{"compound": "CaLa₆Se₈", "space_group": "Fm-3m, cubic", "method": "r2SCAN+rVV10", "atomic volume [Å³/atom]": 29.6}
{"compound": "Ta₇Nb₅", "space_group": "Cmmm, orthorhombic", "method": "DFT-r2SCAN", "atomic volume [Å³/atom]": 18.0}
{"compound": "EuYbSn", "space_group": "P6₃/mmc, hexagonal", "method": "DFT-r2SCAN", "atomic volume [Å³/atom]": 30.1}
{"compound": "Y2S3", "space_group": "P21/m", "method": "DFT-r2SCAN", "atomic volume [Å³/atom]": 23.2}
{"compound": "Cu₃Sn", "space_group": "P6₃/mmc, hexagonal", "method": "DFT-r2SCAN", "atomic volume [Å³/atom]": 14.1, "observed": "Cu3Sn (Cmcm): volume = 14.29 Å³/atom (293 K, diffraction)"}
{"compound": "NbRh₆Zn₅", "space_group": "Cmmm, orthorhombic", "method": "DFT-r2SCAN", "atomic volume [Å³/atom]": 13.7}
{"compound": "potassium selenate (K₂SeO₄)", "space_group": "Fddd, orthorhombic", "method": "DFT-r2SCAN", "atomic volume [Å³/atom]": 18.3, "observed": "K2SeO4 (Pnma): volume = 17.19 Å³/atom (diffraction)"}
{"compound": "Co₂NiGe", "space_group": "I4/mmm, tetragonal", "method": "DFT-r2SCAN", "atomic volume [Å³/atom]": 11.3}
{"compound": "Pd₄AuGa", "space_group": "Cmmm, orthorhombic", "method": "DFT-r2SCAN", "atomic volume [Å³/atom]": 15.2}
{"compound": "PbGaTeO₆", "space_group": "P-31c, trigonal", "method": "DFT-r2SCAN", "atomic volume [Å³/atom]": 12.8}
{"compound": "VSeS", "space_group": "R-3m", "method": "r2SCAN+rVV10", "atomic volume [Å³/atom]": 19.3}
{"compound": "C11H19NO5", "space_group": "P21", "method": "r2SCAN+rVV10", "atomic volume [Å³/atom]": 8.2}
{"compound": "La2Ni2Cu", "space_group": "P4/mbm", "method": "DFT-r2SCAN", "atomic volume [Å³/atom]": 20.6}
{"compound": "TlBa2LaCu2O7", "space_group": "Pmm2", "method": "DFT-r2SCAN", "atomic volume [Å³/atom]": 14.9}
{"compound": "EuCoO3", "space_group": "Pnma", "method": "r2SCAN+U", "atomic volume [Å³/atom]": 10.6}
{"compound": "CuGa₂Al", "space_group": "P2₁/m, monoclinic", "method": "DFT-r2SCAN", "atomic volume [Å³/atom]": 15.7}